First-principles data

Within vdW-DF2, Al3As2Sb(11-20) surface (space group P3m1) (10.3 Å slab) is found to have an IP of 5.1 eV.

Sc2O3 (space group R-3c) was studied in LDA, where its elastic stiffness c44 equals 92.44 GPa, its Poisson's ratio (Voigt–Reuss–Hill average) equals 0.308, its polycrystalline longitudinal elastic wave velocity vl equals 8.819 km s⁻¹, its isotropic aggregate VS equals 4.642 km s⁻¹ and its θD from the mean sound velocity equals 690.5 K. In the lab, Sc2O3 (Ia-3) shows a Poisson's ratio of 0.288 (polycrystal, 99.8% dense, ultrasonic pulse-echo), a longitudinal speed of sound of 8.8 km/s (at room temperature, by ultrasonic pulse-echo, on a polycrystal) and a transverse speed of sound of 4.8 km/s (at room temperature, by ultrasonic pulse-echo, on a polycrystal).

A neutral selenium antisite on the nickel site in NiSe (space group R3m) (selenium-rich, 30 atoms/cell) was studied in PET-OMat-S (machine-learned potential), where its defect formation energy equals 1.5 eV.

A substitutional aluminum impurity at the gallium site in InGaPAs (space group R3m) (substituted fraction x = 1/7) was studied in PBEsol, where its theoretical ε(lowest unoccupied) − ε(highest occupied) equals 0.022 eV.

Within PBE, a neutral yttrium monovacancy in YB6 (space group Pm-3m) (yttrium-rich, 28 atoms/cell) is found to have a defect formation energy of 2.8 eV.

Hf6NiSb2 (space group P-62m) was studied in PW91, where its DOS within ~0.4 eV of EF equals 0.620 states/eV per atom.

Cu3Au-type Ag3Au(111) surface (7.2 Å slab) was studied in PBE, where its average nearest-neighbor distance equals 2.921 Å, its slab thickness between the outermost nuclei equals 4.791 Å and its minimum interatomic distance equals 2.913 Å.

A substitutional lead impurity at the antimony site in half-Heusler MnPtSb (substituted fraction x = 1/8) was studied in PET-OMat-S (machine-learned potential), where its substitution energy E_sub equals 0.9 eV.

ZrNbCN(11-20) surface (space group R3m) (9.6 Å slab) was studied in rev-vdW-DF2 (remark: doubtful), where its DOS within ~0.2 eV of EF equals 0.287 states/eV per atom.

A neutral lead monovacancy in PbTiO2S (space group P4mm) (30-atom supercell, referenced to the pure elements) was studied in PBE, where its defect formation energy equals 2.8 eV.

Within PBEsol, Si substituting for Ge in GeSSe (space group C2) (1 in 12) is found to have a substitution energy E_sub of -0.7 eV.

Within CHGNet 0.3.0 (machine-learned potential), the (110) surface of anatase-type ZrO2 (space group I41/amd) (5.7 Å film) is found to have a γ_surf of 1.2 J/m². As measured, ZrO2 (amorphous) has a mean surface energy of 0.7 J/m² (surface enthalpy, derived from experimental data).

Within AM05, a neutral cadmium antisite on the strontium site in Na2SrCdSb2 (space group Pmc21) (24-atom supercell, referenced to the pure elements) (remark: doubtful: it includes the strain energy of another functional's geometry) is found to have a defect formation energy of 2.5 eV.

Within SevenNet-0 (machine-learned potential), CoCu2S4 (space group Imma) is found to have a formation energy per atom of -0.2 eV/atom.

Within PET-MAD-S 1.6+D3(BJ) (machine-learned potential), a neutral phosphorus antisite on the gallium site in Ga2Al3P5 (space group Imm2) (30-atom supercell, referenced to the pure elements) is found to have a defect formation energy of 2.5 eV.

Within PBE0@PBE, WMoSe2Te2 (space group P-6m2) is found to have a theoretical largest energy gap near the Fermi level of 1.901 eV and a theoretical ε(lowest unoccupied) − ε(highest occupied) of 1.901 eV.

Within PBEsol, hcp Pb is found to have a DOS within ~0.2 eV of EF of 0.572 states/eV per atom and a mean magnitude of the group velocity on the Fermi surface of 10.41 10⁵ m/s.

In3PAsSb(100) surface (space group Imm2) (8.7 Å slab) was studied in r2SCAN, where its conduction band minimum below the vacuum level equals 4.0 eV.

Within LDA, ZrTi3Si8 (space group Amm2) is found to have a DOS within ~0.4 eV of EF of 0.293 states/eV per atom.

Within r2SCAN, a neutral Zr vacancy in C15 ZrV2 (space group Fd-3m) (24-atom cell, V-rich) is found to have a defect formation energy of 3.5 eV.

Within r2SCAN, Al5PAs3Sb(11-20) surface (space group R3m) (4.0 Å slab) is found to have a theoretical bandgap energy of 2.3 eV.

Within PET-OMat-S (machine-learned potential), a substitutional silicon impurity at the indium site in corundum-type In2O3 (substituted fraction x = 1/12) is found to have a substitution energy E_sub of -1.1 eV.

The (11-20) surface of InGa2AlSb4 (space group R3m) (4.4 Å film) was studied in r²SCAN+rVV10, where its theoretical lowest direct band-gap energy E_dir equals 1.606 eV.

Within PBEsol, SrCo2As2(101) surface (space group I4/mmm) (3.7 Å slab) is found to have a γ_surf of 1.1 J/m².

K4Bi2O5 (space group Amm2) was studied in MACE-MPA-0 (machine-learned potential), where its formation energy per atom equals -1.4 eV/atom.

WSiC2 (space group P-4m2) was studied in LDA, where its DOS within ~0.4 eV of EF equals 0.617 states/eV per atom.

Within RPBE, P substituting for O in a sheet of H2CdO2 (7.14% P) (remark: doubtful) is found to have a WF of 3.0 eV.

A (100) film of TiO2 (about 9 Å thick) was studied in r2SCAN, where its conduction band minimum below the vacuum level equals 5.3 eV.

Within r²SCAN+D3(BJ)-ATM, rock salt HfN is found to have a formation energy per atom of -1.9 eV/atom. Measurements on it find a formation enthalpy of -88.2 kcal/mol (B1, 298 K).

A substitutional gallium impurity at the gold site (site 1 of 3) in Au5CuSn6 (space group C2/m) (substituted fraction x = 1/15) was studied in PBEsol, where its DOS within ~0.4 eV of EF equals 0.378 states/eV per atom.

A freestanding sheet of Ga2TeSe (space group P63mc) (2 monolayers) was studied in HSE06@PBE, where its theoretical lowest direct band-gap energy E_dir equals 1.657 eV. Experimentally, GaTe0.5Se0.5 (alloy, monoclinic, C2/m) has a band gap of 1.8 eV (nanostructure, photoluminescence).

A substitutional calcium impurity at the scandium site in ScAgP2S6 (space group P-31c) (substituted fraction x = 1/4) was studied in r²SCAN+D3(BJ), where its largest on-site spin moment equals 0.200 μB.